Computed values

Crystal, Symmetry, Case, observed, Method, Result
GaBP2, No. 160, biaxially strained by -0.8% in the (0001) plane, -, DFT (PBE), average volume per atom 16 Å^3/atom
Na2H6SnO6, -, 2D sheet, -, HSE06@PBE, EA 1.7 eV
AlN, No. 194, -, "AlN (F-43m): smallest direct gap 5.93 eV (film, spectroscopic ellipsometry)", DFT (PBEsol), calculated E_g^dir 5.027 eV
CuGeAs, No. 216, -, -, DFT (PBE), stiffness matrix element C44 14.19 GPa; isotropic Poisson ratio (VRH) 0.393; v_L (polycrystal) 4.119 km s⁻¹; aggregate shear-wave velocity V_S 1.729 km s⁻¹; Debye temperature derived from elastic moduli 220.5 K